Calculated properties

Cs₂CrSe₂ in Ibam by r2SCAN => largest atomic magnetic moment 3.38 Bohr magnetons, magnetization 0.00 T, FM stabilisation energy against the most favourable competing order -69 meV per magnetic atom
ZnCo3S4 in I-42m, double counting: fixed, kelvin: 600 by PBEsol+DMFT at 600 K with a fixed double counting => magnetic-ion character at the poorer band edge in DMFT, set to 0 if gapless or if a wide band determines the gap 0.0 %, mean persistent Co moment (DMFT) 1.9 Bohr magnetons
Cs₂KInBr₆ in Fm3̄m by r2SCAN+rVV10 => density 4.00 g/cm3, decomposition energy ΔE_d (compound minus competing phases) 24 meV atom⁻¹, E_coh per atom 3.06 eV per atom
CsPaF₆ in Cmme by PBEsol => volume per atom 20 Å³/atom
AlB2-type vanadium diboride in P6/mmm by PBE => modulus of rigidity 242 GPa, Young's modulus 566 GPa [measured: Young's modulus = 510 GPa]
α-sodium metathioantimonite by HSEsol => computed smallest direct gap 1.44 eV, computed band gap in the presence of spin-orbit coupling 1.37 eV, density 3.68 g/cm3, decomposition energy ΔE_d (compound minus competing phases) -55 meV atom⁻¹ [measured: optical gap = 1.73 eV (at room temperature, by diffuse reflectance, on a powder); NaSbS2 (alloy, Fm-3m): smallest direct gap = 2.0 eV (film, optical absorption); NaSbS2 (β, NaCl type, high-temperature modification, Fm-3m): density = 3.6 g/cm³ (X-ray density)]
Ra₃As₂S₈ in C2/c by r2SCAN+rVV10 => total magnetic moment per atom 0.0 μB/atom
AgVO₃ (silver vanadium trioxide) in Fddd by the learned potential PET-OMATPES, at its own relaxed structure and not DFT's => volume from machine-learning force field relaxation without DFT refinement 13.80 Å³/atom, ΔE_f (MLIP-only relaxation) -1.659 eV per atom, MLIP hull distance at the MLIP-optimized geometry 140 meV atom⁻¹
Sr₂Fe₃RhSi₄ in P4̄m2 by r2SCAN => bulk elastic modulus 74 GPa
GdBO₃ (gadolinium orthoborate) in P2₁2₁2₁ by PBE => E_form -3.0 eV per atom
LuYF6 in P-6 by HSE06 => computed band gap 10.5 eV
KMn2NS in I4mm by r2SCAN+rVV10 => largest atomic magnetic moment 3.45 Bohr magnetons, magnetization 0.00 T
RbGaTe2 in I4/mcm by PBE => total magnetic moment per atom 0.0 μB/atom
LiFe₂Cl₅ in I4₁/amd by r2SCAN+U => E_form -1.3 eV per atom
NbNi₂ in Fd3̄m by r2SCAN => bulk elastic modulus 224 GPa
Ba(IO3)2 in C2/c, no spin by PBE => density 4.55 g/cm3, E_coh per atom 3.63 eV per atom [measured: Ba(IO3)2 (C2/c): density = 5.23 g/cm³ (293 K)]
Pb₄SnTeS₄ in R3m by r2SCAN+rVV10 => density 7.34 g/cm3, decomposition energy ΔE_d (compound minus competing phases) 28 meV atom⁻¹, E_coh per atom 3.65 eV per atom
PrPt₆B₂ in P6/mmm by r2SCAN => E_form -0.3 eV per atom
CaMnN₂ in I4̄2d by PBEsol => volume per atom 12 Å³/atom
CsCuZrSe₃ in Cmcm by PBE => volume per atom 28 Å³/atom [measured: volume = 26.32 Å³/atom (153 K, diffraction)]
Rb₇Au₅O₂ in Immm by PBE => density 5.72 g/cm3, decomposition energy ΔE_d (compound minus competing phases) -4 meV atom⁻¹, E_coh per atom 2.52 eV per atom
AgCuAl₂Te₄ in I4̄ by r2SCAN+rVV10 => density 5.34 g/cm3, decomposition energy ΔE_d (compound minus competing phases) 7 meV atom⁻¹, E_coh per atom 3.49 eV per atom
MnNiGe in P4/nmm by PBE => largest atomic magnetic moment 2.90 Bohr magnetons, magnetization 0.88 T, magnitude of the spin polarization at the Fermi level 41 %, FM stabilisation energy against the most favourable competing order 96 meV per magnetic atom
Pt₅AgP in P4/mmm by r2SCAN => density 17.04 g/cm3, decomposition energy ΔE_d (compound minus competing phases) 22 meV atom⁻¹, E_coh per atom 5.17 eV per atom, DOS at E_F 0.72 per eV per atom